Crystal & Space group & System & Method & Remark & Result & experiment \\
\hline
Al3PAs2 & P3m1 & neutral As vacancy (site 1 of 2), 54-atom cell & RPBE & - & max. atomic spin moment ms 0.059 Bohr magnetons & - \\
CdZn2S2Se & P3m1 & (11-20) surface, 7.9 Å film & vdW-DF & - & CBM depth below vacuum 3.85 eV & - \\
TiKS2 & R-3m & - & SevenNet-l3i5 (machine-learned potential) & - & volume 21.2 Å³/atom & - \\
2H-MoS2 & P63/mmc & W substituting for Mo, under +1.5% of biaxial strain in the (0001) plane, 1 in 8 & PBE+D3(BJ) & - & length of lattice vector a 3.195 angstrom; c 12.01 angstrom; average bond length at the dopant site (6 nearest neighbors) 2.410 angstrom; volume change per atom 0.060 % & - \\
NiCoGe2 (010) & Pmc2_1 & 17.6 Å film & LDA & - & DOS within ~0.2 eV of EF 0.384 states/eV per atom & - \\
GaNi2CeAs (100) & I4mm & 4.1 Å film & r2SCAN & doubtful: it includes the strain energy of another functional's geometry & E_surf 1.29 J/m² & - \\
rhombohedral GaLaO3 & R-3c & - & LDA & - & volume 11.5 Å³/atom & volume 11.91 Å³/atom (diffraction) \\
CuSr2O2Br2 & I4/mmm & neutral Cu vacancy, 35-atom cell, from the pure elements & PBE+D3(BJ) & doubtful & defect formation energy 1.25 eV & - \\
CrO2 & - & film with its surfaces parallel to the (100) planes, about 9 Å thick & PBE & - & work function Φ 5.98 eV & - \\
SnAuCu & - & film with its surfaces parallel to the (001) planes, about 13 Å thick ({001} on the underlying tetragonal axes), with Pb for the outermost Sn & PBEsol & - & avg. NN distance rNN 2.703 angstrom; geometric thickness (center to center of the outermost atoms) 11.09 angstrom; substituent–host NN distance in the slab 2.972 angstrom & - \\
Ge4TeSe3 & - & sheet & vdW-DF-cx & - & E_vac − E_VBM 4.54 eV & - \\
Au (100) & I4/mmm & 11.9 Å film & MACE-MPA-0 (machine-learned potential) & - & E_surf 0.98 J/m² & Au (Fm-3m): mean surface energy 1.4 J/m² (solid-vapor) \\